At the MACE-MPA-0 (machine-learned potential) level, ordered WReS₁.₅Te₂.₅ (space group #6) (remark: doubtful: it includes the strain energy of another functional's geometry) shows an E_form of -0.19 eV atom⁻¹. According to optB86b-vdW, WMoS2Se2 (space group P3m1) (+1.5% biaxial strain in the (0001) plane, other dimensions held) has a directionally averaged hole effective mass (harmonic mean) of 0.740 m0. At the DFT-PBE level, PRuSc (space group #189) ((0001) biaxial strain, ε = +1%) shows an a of 6.626 Å, a lattice constant c of 3.606 Å, a crystallographic density D_x of 6.430 g/cm3, an average nearest-neighbor distance ⟨d_NN⟩ of 2.542 Å, a shortest P–X distance (X in the first shell) of 2.416 Å and a maximum distance from P to its first-shell neighbors of 2.713 Å. According to rSCAN, H-phase CSTi₂ has an electronic DOS in a window of about ±0.2 eV centered on the Fermi energy of 0.245 states/eV per atom. At the DFT-PBEsol level, ordered Ba₀.₅Sr₀.₅NbO₃ (space group #123) ((001) biaxial strain, ε = -1.5%) shows an a of 3.990 Å, a lattice constant c of 8.180 Å, a crystallographic density D_x of 6.463 g/cm3, an average nearest-neighbor distance ⟨d_NN⟩ of 2.170 Å, a shortest Nb–X distance (X in the first shell) of 1.995 Å and a maximum distance from Nb to its first-shell neighbors of 2.079 Å. According to B3LYP, brannerite-type O₆V₂Zn (-3.6% axial strain in the [010] direction) has a calculated minimum direct band gap of 4.123 eV. In the lab, unstrained O6V2Zn (C2/m) shows a smallest direct gap of 2.6 eV (powder, diffuse reflectance). According to DFT (LDA), Bi₂Pd (space group #139) ((001) biaxial strain, ε = +2.4%) has a lowest zone-center optical phonon frequency (negative if imaginary) of 45.33 cm-1. According to PET-OMAD-S+D3(BJ) (machine-learned potential), ordered AlTe₀.₂₅Se₀.₂₅S₀.₅ (space group #156) has a single-crystal elastic constant C44 of 11.59 GPa. According to RPBE, BaO₃Sr₂ (space group #164) has a Voigt–Reuss–Hill shear modulus of 47.09 GPa, a polycrystalline Young's modulus (Hill) of 115.9 GPa, a single-crystal elastic constant C11 of 133.5 GPa, a single-crystal elastic constant C12 of 40.56 GPa and a single-crystal elastic constant C13 of 39.59 GPa. According to DFT-PBE, wurtzite GaN ((0001) biaxial strain, ε = +1.5%) has a volume per atom of 12.0 Å³ per atom. In the lab, unstrained GaN (P63mc) shows a volume of 11.52 Å³/atom (diffraction). At the MACE-MPA-0 (machine-learned potential) level, Pt₆Se₅Te (space group #155) shows a volume per atom of 20.1 Å³ per atom. At the PBE0@PBE level, Ge₅P₆Si (space group #8) shows a calculated band gap of 1.24 eV.